Formula, Symmetry, Case, Method, Remark, Phonon-induced electrical resistivity parallel to the basal plane at 300 K [μΩ-cm], "ρc (phonon-limited, 300 K) [μΩ-cm]", e-ph coupling constant, Electron mean free path (EMFP) at 300 K [nm], experimental value
face-centered cubic Pt, -, [111] axis strained uniaxially by +1%, PBEsol, -, 7.726, 8.236, 0.538, 5.898, "unstrained Pt (Fm-3m): electron–phonon coupling constant = 0.6 (empirical, from tunnelling, Tc and specific heat); unstrained Pt (cubic, Fm-3m): resistivity = 10.5 μΩ cm (293 K); unstrained Pt (fcc, Fm-3m): resistivity = 9.81 μΩ cm (273 K)"
TaRu3, I4/mmm, -, PBEsol, -, 17.01, 15.42, 0.687, 4.120, -
LaAg4In2, I4/mmm, -, r2SCAN, -, 28.98, 20.88, 0.421, 7.248, -
Hf4InB2P, P-6m2, keeping the Nb4InB2P lattice, PBEsol, -, 19.53, 184.5, 0.416, 6.822, -
Zr4CN2, I-4m2, -, PBEsol, -, 40.22, 39.92, 0.696, 3.079, -
Ti3Mo3SnGe, R3, -, r2SCAN, doubtful, 226.4, 199.3, 1.177, 0.959, -
In2AlP3, P-3m1, "-3% biaxial strain in (0001), no Poisson relaxation", PBEsol, -, 30.99, 31.97, 0.802, 4.063, -
rock-salt ZrN, -, "under uniaxial strain of +2.4% in the [001] direction, other dimensions fixed", PBEsol, -, 11.78, 15.07, 0.744, 5.433, "unstrained ZrN (Fm-3m): electron–phonon coupling constant = 0.627 (by McMillan's formula from the critical temperature); unstrained ZrN (cubic (A1), Fm-3m): resistivity = 13.6 μΩ cm; unstrained ZrN (cubic, Fm-3m): resistivity = 21.1 μΩ cm"
BaLu2As2, I4/mmm, -, r2SCAN, -, 82.66, 115.6, 0.611, 2.369, -
Ca4CuZn, P4/mmm, -, r2SCAN, -, 22.30, 15.85, 0.306, 8.930, -
HfZr2Cu, P4/mmm, keeping the HfZr2Ag lattice, PBEsol, -, 37.27, 51.33, 0.300, 5.791, -
ZrTaNb4N6, P-6m2, -, r2SCAN, -, 28.68, 43.19, 0.237, 9.760, -